{"compound": "lanthanum manganese aluminum carbide La₃Mn₃Al₂C₂", "space_group": "P4̄m2, tetragonal", "system": "under 12 GPa pressure", "method": "PBEsol", "lattice constant a [Å]": 4.313, "lattice constant c [Å]": 8.870, "density [g/cm³]": 6.636, "mean distance to the nearest neighbour [Å]": 2.246, "shortest distance from Mn to its first shell of neighbours [Å]": 1.774, "longest distance from Mn to its first shell of neighbours [Å]": 2.166}
{"compound": "ordered Sc₀.₅In₀.₅N", "space_group": "R3̄m, rhombohedral", "system": "under biaxial strain of +1.5% in the (0001) plane", "method": "PBEsol", "lattice constant a [Å]": 3.301, "lattice constant c [Å]": 15.44, "density [g/cm³]": 6.423, "mean distance to the nearest neighbour [Å]": 2.281, "shortest distance from Sc to its first shell of neighbours [Å]": 2.262, "longest distance from Sc to its first shell of neighbours [Å]": 2.262}
{"compound": "lead zirconium tin oxide Pb₂ZrSnO₆", "space_group": "Amm2, orthorhombic", "method": "PBEsol", "lattice constant a [Å]": 4.127, "lattice constant b [Å]": 8.210, "lattice constant c [Å]": 8.303, "density [g/cm³]": 8.503, "mean distance to the nearest neighbour [Å]": 2.137, "shortest distance from O to its first shell of neighbours [Å]": 1.993}
{"compound": "SnGe₇Se₅Te₃", "space_group": "Pm, monoclinic", "system": "under biaxial strain of +4.5% in the (001) plane", "method": "rev-vdW-DF2", "lattice constant a [Å]": 9.219, "lattice constant b [Å]": 4.246, "lattice constant c [Å]": 12.18, "density [g/cm³]": 5.295, "mean distance to the nearest neighbour [Å]": 2.654, "shortest distance from Se to its first shell of neighbours [Å]": 2.556}
{"compound": "dysprosium cobalt carbide DyCo₄C₄", "space_group": "P4₂/n, tetragonal", "method": "PBE", "lattice constant a [Å]": 7.038, "lattice constant c [Å]": 3.568}
{"compound": "PbSnSTe", "space_group": "R3m", "system": "-1.5% biaxial strain in the (0001) plane", "method": "PBEsol", "lattice constant a [Å]": 4.247, "lattice constant c [Å]": 21.38, "density [g/cm³]": 7.242, "mean distance to the nearest neighbour [Å]": 2.961, "shortest distance from Sn to its first shell of neighbours [Å]": 2.883, "longest distance from Sn to its first shell of neighbours [Å]": 3.111}
{"compound": "yttrium manganese cobalt oxide Y₂MnCoO₆", "space_group": "P6̄m2, hexagonal", "system": "under biaxial strain of +2% in the (112̄0) plane", "method": "PBEsol", "remark": "not the ground state", "lattice constant a [Å]": 3.542, "lattice constant c [Å]": 11.50, "density [g/cm³]": 5.262, "mean distance to the nearest neighbour [Å]": 1.969, "shortest distance from O to its first shell of neighbours [Å]": 1.858, "longest distance from O to its first shell of neighbours [Å]": 2.027}
{"compound": "γ-TiCu", "space_group": "P4/nmm", "system": "at 5 GPa", "method": "PBEsol", "lattice constant a [Å]": 3.042, "lattice constant c [Å]": 5.787, "density [g/cm³]": 6.907, "mean distance to the nearest neighbour [Å]": 2.538, "shortest distance from Cu to its first shell of neighbours [Å]": 2.498, "longest distance from Cu to its first shell of neighbours [Å]": 2.692, "expt.": "TiCu (θ-TiCu, P4/nmm) at ambient pressure: a = 3.118, c = 5.921 Å; TiCu (amorphous) at ambient pressure: density 6.25 g/cm³"}
{"compound": "ordered GeTe₀.₅Se₀.₅", "space_group": "Pmc2₁, orthorhombic", "system": "under biaxial strain of +1.2% in the (001) plane", "method": "rVV10", "lattice constant a [Å]": 4.184, "lattice constant b [Å]": 4.600, "lattice constant c [Å]": 11.71, "density [g/cm³]": 5.186, "mean distance to the nearest neighbour [Å]": 2.673, "shortest distance from Ge to its first shell of neighbours [Å]": 2.583}
{"compound": "Ga₃PAs₂", "space_group": "Cm, monoclinic", "system": "uniaxially strained by -1.2% along [001]", "method": "PBE", "lattice constant a [Å]": 14.91, "lattice constant b [Å]": 4.003, "lattice constant c [Å]": 9.430, "density [g/cm³]": 4.778, "mean distance to the nearest neighbour [Å]": 2.423, "shortest distance from Ga to its first shell of neighbours [Å]": 2.378}
{"compound": "hexagonal MoTe₂", "method": "rev-vdW-DF2", "lattice constant a [Å]": 3.534, "lattice constant c [Å]": 14.06, "density [g/cm³]": 7.667, "mean distance to the nearest neighbour [Å]": 2.731, "shortest distance from Mo to its first shell of neighbours [Å]": 2.731, "longest distance from Mo to its first shell of neighbours [Å]": 2.731, "expt.": "a = 3.519, c = 13.963 Å (2H hexagonal, powder, 300 K, X-ray pair distribution function refinement), density 7.7 g/cm³ (hexagonal, 298 K)"}
{"compound": "tin iron niobium oxide Sn₂FeNbO₆", "space_group": "P4/mmm, tetragonal", "system": "under 6 GPa pressure", "method": "PBEsol", "lattice constant a [Å]": 3.895, "density [g/cm³]": 6.872, "longest distance from Fe to its first shell of neighbours [Å]": 1.947}